Task: estimate the HSE06 result for Ga2CaN2 (No. 166).
Answer: computed Eg 2.4 eV

Task: estimate the HSE06 result for PbRbF3 (No. 161).
Answer: computed direct gap Eg^dir 5.69 eV

Q: What does r2SCAN give for VLiCl6 (No. 148)?
A: The ε∞ (r2SCAN) is 7.08.

Task: estimate the r2SCAN result for K2SiS4 (No. 2) (temperature: 300).
Answer: lattice contribution to the thermal conductivity at room temperature, maximized over direction (Boltzmann equation, r2SCAN functional) 0.59 W m-1 K-1, average LTC at room temperature excluding isotope scattering, from r2SCAN Boltzmann transport calculations 0.49 W m-1 K-1, τ_4ph⁻¹/τ_tot⁻¹ for heat-carrying modes (r2SCAN-BTE, T = 300 K) 20.4 %, mean free path above which phonons carry half of the heat at room temperature (Boltzmann transport, r²SCAN) 7.8 nm, κ_lat along the a axis at room temperature from the phonon Boltzmann equation in r2SCAN 0.39 W m-1 K-1 and κ_lat,b (300 K, BTE, r2SCAN) 0.50 W m-1 K-1

Q: What does r2SCAN give for BaKRb4 (No. 164) (nonmagnetic calculation)?
A: The V/N is 85 Å³ per atom.

Q: What does r2SCAN give for LiCs3Si4As4Te4 (No. 160)?
A: The max. k_t² is 0.5 %, the piezoelectric coefficient e33 along the direction of its maximum is 0.04 C/m², the highest e31,f of a substrate-clamped film is 0.07 C/m² and the largest ratio of the squared effective piezoelectric coefficient e31,f to the absolute permittivity is 0.1 GPa.

Q: What does r2SCAN give for the (10-10) facet of Ni3U (No. 194)?
A: The work function is 4.2 eV.

In the lab, AlN (P63mc) shows a volume of 10.43 Å³/atom (diffraction).
Q: What does r2SCAN give for rock-salt AlN?
A: The V/N is 8 Å³ per atom.